With HSE06+D3, we obtain for perovskite YTiO3 (#62) a largest local moment of 0.66 μ_B, a net magnetization of 0.21 T and a ferromagnetic stabilization energy relative to the lowest competing magnetic order of 2 meV per magnetic atom. As measured, it has an ordered moment of 0.77 μB (powder, for Ti, low temperature, neutron diffraction) and a net moment of 0.168 μB/atom (in a field of 7 T along the easy axis, at 5 K, by SQUID magnetometry, on a single crystal).
With r²SCAN, we obtain for trigonal BaV3S6I2 (#150) a crystallographic density D_x of 3.44 g cm⁻³, an energy above the convex hull of competing phases of 40 meV atom⁻¹ and an atomization energy per atom of 4.29 eV per atom.
Calculations on orthorhombic PbMnF4 (#36) with PBE yield a ΔH_f of -2.33 eV per atom.
With PBE, we obtain for triclinic Mg2In2Te5 (#1) a computed minimum direct band gap of 1.19 eV.